Zn₈B₁₂O₂₅ (P4̄3m)
functional: r²SCAN+rVV10
self-trapping energy of the electron polaron: 0.91 eV
depth of the electron polaron state below the conduction band minimum: 1.92 eV
Zn-centered electron polaron level depth: 1.92 eV

Cs₂CuAsSe₄(130) (I4̄)
functional: r²SCAN
surface energy σ: 0.24 J m-2

MgCuGa₂ (Cmcm)
functional: r²SCAN
bulk elastic modulus: 85 GPa

AgBi8Sc7(BO3)16 (P-1)
functional: r²SCANh
volume: 11.4 Å^3/atom

Mg₂HfZrN₄(011̄8) (R3̄m)
functional: r²SCAN
surface energy σ: 1.31 J m-2

MgZn₄O₅ (P4₂/m)
functional: HSE06
calculated minimum direct energy gap: 2.97 eV
observed: Zn0.8Mg0.2O (alloy, Fm-3m): smallest direct gap 4.73 eV (film, abstract says band gap)

Hf₂TiO₆ (C2/c)
functional: r²SCAN
enthalpy of formation: -3.60 eV per atom

BaAg₂GeS₄(011̄2) (P3₁21)
functional: r²SCAN+rVV10
surface energy σ: 0.61 J m-2

LiBeAl₃Si₃₃C₃₆ (Cm)
functional: r²SCAN
G: 193 GPa
Young's modulus: 447 GPa

Ga₂Si₂O₇ (P2₁/c)
functional: derived from a search for surface states (r²SCAN)
remark: may differ on a face or cut of like energy; a learned potential puts a cut that couldn't be used 0.24 J/m² lower
fraction of the bulk semilocal band gap retained at the surface: 92 %

In3Se4S (Cm)
functional: r²SCAN+rVV10
volume: 25.9 Å^3/atom

LiHgZnInSe₂S₂(201) (P1)
functional: r²SCAN+rVV10
surface energy σ: 0.55 J m-2

HgCdBe₃Se₅ (Cc)
functional: r²SCAN+rVV10
theoretical density: 5.82 g cm⁻³
energy above the convex hull of competing phases: 39 meV per atom
cohesive energy: 3.44 eV per atom

Mg₈WO₄(SO₄)₇ (Cmm2)
functional: r²SCAN, at 300 K with vibrations
vibrationally corrected r²SCAN volume at 300 K: 11.55 Å^3/atom

Zr₃Ni(121) (Pnma), without spin polarization
functional: r²SCAN
surface energy σ: 1.88 J m-2

Zr₂Fe₂GeSi (P6̄)
functional: r²SCAN
average vacancy-set energy: 2.16 eV

orthorhombic dicalcium stannide, elements: metals
functional: r²SCAN+rVV10
remark: another defect is cheaper
ΔE for the lowest-energy site swap of two unlike atoms: 4.39 eV

Ag₂O(SO₄)₂ (I4₁md)
functional: r²SCAN
volume: 17.9 Å^3/atom

La₃IrO₇ (Cmcm)
functional: HSE06
calculated minimum direct energy gap: 1.38 eV

Mn₂GaCrS₄ (P3̄m1)
functional: r²SCAN
enthalpy of formation: -0.85 eV per atom

Sc₃Ti₂Ge₃ (P6₃/mcm)
functional: r²SCAN
volume: 18.4 Å^3/atom

Na₂Ca₂MgCo₂Si₂ (I4mm)
functional: r²SCAN+rVV10
area-averaged γ of the equilibrium crystal shape (ECS): 0.67 J m-2
area fraction of the dominant facet family in the Wulff shape: 51 %
flatness of the equilibrium crystal habit: 2.48
elongation of the equilibrium crystal shape: 1
ECS sphericity: 0.81
energy of formation for a particle 5 nanometres in size: -0.153 eV per atom

CdInAsTe (R3m)
functional: r²SCAN+rVV10
theoretical density: 5.73 g cm⁻³
energy above the convex hull of competing phases: 41 meV per atom
cohesive energy: 2.78 eV per atom

antiperovskite Ti₃TlC
functional: r²SCAN
volume: 15.3 Å^3/atom

Cs2MgTe2 (Ibam)
functional: r²SCAN
enthalpy of formation: -1.29 eV per atom

Ba₄Zn₅As₄O₃ (Pmna)
functional: r²SCAN+rVV10
theoretical density: 6.06 g cm⁻³
energy above the convex hull of competing phases: 26 meV per atom
cohesive energy: 3.83 eV per atom

Sn₂O(411) (Ibam)
functional: r²SCAN
remark: perhaps lowered by a distortion
surface energy σ: 0.30 J m-2

In2W6N9 (P-62m)
functional: r²SCAN
volume: 14.0 Å^3/atom

ScTi₃₆Si₁₇N₁₈ (P6̄m2)
functional: r²SCAN
enthalpy of formation: -1.30 eV per atom

Zr₃Ta₂N₆(0001) (R3̄m)
functional: r²SCAN
WF: 6.37 eV

Ta₆SnC₅ (P3̄m1)
functional: r²SCAN
theoretical density: 13.82 g cm⁻³
energy above the convex hull of competing phases: 66 meV per atom
cohesive energy: 8.01 eV per atom
density of states at the Fermi energy: 0.34 per eV per atom

BaSrBiTaO6 (Pc)
functional: r²SCAN
volume: 15.3 Å^3/atom